Calculated properties

Q: What does rVV10 give for trigonal Ga$_{5}$Sb$_{3}$N$_{7}$As [P3m1]?
A: The average volume per atom is 16 A^3/atom.

Task: estimate the GGA-PBEsol result for LiTaO3 [Pnma] (at 12 GPa).
Answer: average volume per atom 8 A^3/atom
When LiTaO3 (R3c) at ambient pressure is measured, the volume is 10.56 Å³/atom (diffraction).

Q: What does SevenNet-l3i5 (machine-learned potential) give for tetragonal Fe$_{3}$CoNi$_{4}$ [P4/mmm]?
A: The average volume per atom is 11 A^3/atom.

Q: What does SevenNet-l3i5 (machine-learned potential) give for tetragonal BaSrTiS$_{4}$ [I4mm]?
A: The average volume per atom is 25 A^3/atom.

Q: What does r²SCAN give for orthorhombic Cd$_{3}$CaO$_{4}$ [Cmmm]?
A: The average volume per atom is 13 A^3/atom.

Q: What does LDA give for CF3I [Cmce] (at 0.5 GPa)?
A: The average volume per atom is 17 A^3/atom.

Q: What does Stillinger-Weber (force field) give for Hg4ZnSeTe4 [R3m]?
A: The average volume per atom is 31 A^3/atom.

Q: What does GGA-PBEsol give for monoclinic CoCuInSb [P2/m]?
A: The average volume per atom is 17 A^3/atom.